First-principles data

Q: What does PBE give for tetragonal ordered SrHf$_{0.5}$Ti$_{0.5}$O$_{3}$(100) (I4/m) (slab thickness = 5.7 Å)?
A: The average nearest-neighbour interatomic distance is 2.027 angstrom, the geometric slab thickness excluding atomic radii is 4.783 angstrom and the min. internuclear distance is 1.772 angstrom.

Q: What does LDA give for a two-dimensional structure of orthorhombic CdSn$_{5}$O$_{6}$ (Pmm2) (1L nanosheet) (remark: doubtful: it includes the strain energy of another functional's geometry)?
A: The E$_{form}$ is -1.39 eV/atom.

Q: What does revPBE give for a neutral vanadium-on-niobium antisite defect in triclinic NbVO$_{5}$ (P1) (28-atom host supercell)?
A: The calculated largest spacing between adjacent energy levels near the Fermi level is 1.411 eV and the calculated HOMO-LUMO energy gap ΔE$_{HL}$ is 1.411 eV.

Q: What does r2SCAN give for a sheet of monoclinic InSe (C2/m) (1 layer)?
A: The directionally averaged hole effective mass (harmonic mean) is 0.630 m_e.

Task: estimate the r2SCAN+D3(BJ) result for a two-dimensional structure of Janus SnSSe (P3m1) (1L nanosheet) (remark: doubtful).
Answer: E$_{vac}$ − E$_{VBM}$ 6.65 eV

Q: What does SevenNet-l3i5 (machine-learned potential) give for a neutral vacancy on the oxygen sublattice (next to 1 Ge and 2 Sn) in orthorhombic ordered Sn$_{0.5}$Ge$_{0.25}$Si$_{0.25}$O$_{2}$ (Cmmm) (supercell size: 24 atoms, reference: pure elements)?
A: The formation enthalpy is 3.82 eV.

Q: What does r2SCAN give for a nitrogen-on-oxygen substitution in wurtzite magnesium oxide (P6$_{3}$mc) (2.78% N-doped)?
A: The a is 3.302 angstrom, the length of lattice vector c is 5.009 angstrom, the average bond length at the dopant site (4 nearest neighbors) is 2.048 angstrom and the ΔV/V (per-atom volumes) is 0.305 %.

Task: estimate the PBE result for a neutral vacancy on the silicon sublattice (site 1 of 2) in orthorhombic ordered Si$_{0.75}$Ge$_{0.25}$O$_{2}$ (Cmmm) (supercell size: 24 atoms, reference: pure elements).
Answer: formation enthalpy 13.44 eV

Q: What does rev-vdW-DF2 give for a neutral vacancy on the nitrogen sublattice (site 2 of 2) in hexagonal boron nitride (BN) (P-6m2) (36-atom host supercell)?
A: The net magnetic moment of the simulation cell (spin only) is 0.999 μB and the maximum site-projected spin moment is 0.095 μB.

Q: What does PBEsol give for the (10-10) surface of L11 NiCu (R-3m) (5.7 Å film)?
A: The average nearest-neighbour interatomic distance is 2.410 angstrom, the geometric slab thickness excluding atomic radii is 4.796 angstrom and the min. internuclear distance is 2.350 angstrom.

When SrAlGeH (P3m1) is measured, a = 4.242 Å (295 K, powder X-ray diffraction).
Q: What does r2SCAN give for trigonal SrAlGeH (P3m1)?
A: The a is 4.240 angstrom, the length of lattice vector c is 4.992 angstrom, the mass per unit volume is 4.023 g/cc, the average nearest-neighbour interatomic distance is 2.118 angstrom and the average bond length from Sr to its 3 closest atoms is 2.510 angstrom.

Task: estimate the LDA result for the (11-20) surface of R8 Ge (R-3) (7.5 Å film, hydrogen-capped).
Answer: E$_{vac}$ − E$_{VBM}$ 4.80 eV